Relaxed structures from a DFT study of Ce on Si's site in Si2ON2 (Cmc21)

They can include metastable forms and reference structures, such as a clean host or a free molecule. Learned potentials proposed many of the starting structures, and made any amorphous part.

A periodic cell (CeN32O16Si31, charge -2), relaxed in HSE06 with forces of up to 0.22 eV/Å left:
80
Lattice="8.8846 -5.5009 0 -8.8846 -5.5009 0 0 -5.5009 -9.712" pbc="T T T"
Si -2.972 -12.941 -9.709
Si -1.604 -10.21 -9.698
O -4.521 -12.511 -9.56
Si 7.191 -10.158 -9.583
O -0.021 -9.902 -9.462
N 6.909 -11.769 -8.991
N -1.98 -11.727 -8.953
N 1.971 -11.687 -8.98
N -2.555 -8.972 -8.967
N 2.5 -8.946 -8.987
N 1.828 -6.242 -8.971
N 6.124 -8.946 -8.924
N -5.957 -8.771 -8.882
O 8.354 -10.177 -8.224
Si -1.36 -6.09 -7.391
Si -1.551 -11.853 -7.29
Si 1.605 -11.844 -7.298
Si -5.825 -9.036 -7.257
Si 2.82 -9.049 -7.301
Si 1.596 -6.292 -7.324
Si 5.923 -9.08 -7.225
Si -2.756 -9.014 -7.244
O 0.027 -12.228 -7.119
O 4.359 -9.378 -6.941
O -4.295 -9.374 -6.819
O 0.077 -6.658 -6.831
N -6.825 -10.288 -6.563
N 1.89 -10.305 -6.565
N -2.348 -7.515 -6.556
N 2.534 -7.532 -6.556
N -2.491 -13.065 -6.514
N 2.56 -13.042 -6.529
N -1.833 -10.319 -6.546
N 6.726 -10.358 -6.422
Si -1.519 -10.165 -4.856
Si 1.608 -10.177 -4.87
Si -5.969 -7.436 -4.874
Si -2.803 -7.413 -4.918
Si 2.915 -7.408 -4.903
Si -1.586 -4.699 -4.854
Si 1.596 -4.68 -4.913
Si 6.055 -7.414 -4.84
O 0.009 -4.391 -4.709
O 0.046 -9.838 -4.571
O -4.393 -7.13 -4.629
O 4.483 -7.079 -4.602
N 1.938 -11.728 -4.192
N 2.575 -8.924 -4.183
N -1.906 -11.674 -4.106
N -6.404 -8.936 -4.123
N -2.451 -8.927 -4.11
N 6.458 -8.915 -4.088
N -1.935 -6.189 -4.061
N 1.978 -6.184 -4.113
Si 2.941 -9.1 -2.507
Si -7.283 -6.327 -2.502
Si 2.835 -3.583 -2.451
Si -2.889 -9.104 -2.447
Si -1.576 -6.378 -2.408
Si 1.583 -6.361 -2.445
Si 7.316 -6.31 -2.413
Si -2.794 -3.593 -2.437
O 0.016 -12.062 -2.2
O -4.475 -9.377 -2.248
O 4.515 -9.349 -2.228
O 0.008 -6.712 -2.18
N 2.044 -10.35 -1.926
N -2.082 -10.375 -1.652
N -6.449 -7.601 -1.703
N -2.505 -7.608 -1.654
N 2.467 -7.628 -1.663
N 6.508 -7.633 -1.682
N -1.934 -4.866 -1.661
N 1.93 -4.846 -1.689
Ce 1.018 -9.636 -0.049
Si 3.023 -7.347 -0.017
O 4.538 -6.837 -0.041
Si 1.566 -4.679 -0.009
Si -2.847 -1.95 -0.043
Si 2.775 -1.874 -0.018

A periodic cell (CeN32O16Si31, charge -4, net moment 2 μB), relaxed in DD-RSH-CAM with forces of up to 0.19 eV/Å left:
80
Lattice="8.8846 -5.5009 0 -8.8846 -5.5009 0 0 -5.5009 -9.712" pbc="T T T"
Si -2.714 -13.101 -9.71
Si 2.988 -12.924 -9.669
O 4.535 -12.54 -9.697
Si -1.587 -10.238 -9.667
Si 1.603 -10.21 -9.655
Si -2.786 -7.447 -9.655
Si 2.939 -7.416 -9.671
O -4.373 -12.632 -9.584
Si 7.109 -10.027 -9.638
O 0.012 -9.969 -9.465
N 6.912 -11.686 -8.968
N -2.001 -11.706 -8.898
N 2.021 -11.699 -8.908
N 5.852 -9.106 -8.859
N -2.474 -8.978 -8.926
N 2.552 -8.996 -8.909
N 1.976 -6.294 -8.92
N 2.723 -14.303 -8.825
Si -0.972 -5.573 -7.709
Si -1.56 -11.868 -7.267
Si 1.643 -6.333 -7.313
Si 1.607 -11.904 -7.249
Si -5.889 -9.117 -7.245
Si -2.829 -9.077 -7.213
Si 2.837 -9.106 -7.22
Si 5.865 -9.108 -7.192
O 0.024 -12.214 -7.076
O -4.368 -9.566 -6.988
O 0.07 -6.585 -6.947
O 4.348 -9.392 -6.722
N -2.506 -13.081 -6.496
N -6.811 -10.366 -6.473
N -1.871 -10.368 -6.499
N 1.916 -10.375 -6.498
N 6.899 -10.274 -6.498
N -6.35 -7.621 -6.46
N -2.583 -7.648 -6.485
N 2.478 -7.604 -6.477
Si -2.885 -7.483 -4.907
Si -1.574 -4.752 -4.875
Si 1.599 -4.758 -4.85
Si -1.54 -10.195 -4.834
Si 1.595 -10.235 -4.814
Si -6.01 -7.504 -4.809
Si 2.914 -7.469 -4.846
Si 6.07 -7.449 -4.82
O 0.017 -4.527 -4.654
O 0.033 -9.909 -4.565
O 4.488 -7.176 -4.589
O -4.461 -7.237 -4.501
N 1.916 -11.782 -4.131
N -1.914 -11.703 -4.054
N -6.466 -8.988 -4.052
N -2.458 -8.971 -4.088
N 2.543 -8.969 -4.116
N 6.51 -8.94 -4.069
N -2.021 -6.202 -4.093
N 2.016 -6.235 -4.043
Si -2.926 -9.084 -2.462
Si 2.965 -9.121 -2.451
Si -7.226 -6.358 -2.424
Si -1.641 -6.375 -2.443
Si 1.551 -6.394 -2.394
Si 7.34 -6.284 -2.358
Si -2.748 -3.563 -2.402
Si 2.831 -3.634 -2.398
O -4.49 -9.453 -2.275
O -0.038 -6.649 -2.271
O 4.552 -9.216 -2.246
O 0.052 -11.953 -2.142
N 2.203 -10.428 -1.867
N -2.662 -7.547 -1.771
N -2.069 -10.324 -1.661
N -6.436 -7.665 -1.635
N 2.412 -7.667 -1.609
N 6.574 -7.618 -1.616
N -1.937 -4.866 -1.64
N 1.953 -4.899 -1.622
Ce 0.852 -9.677 -0.129
O -1.077 -8.407 -0.144
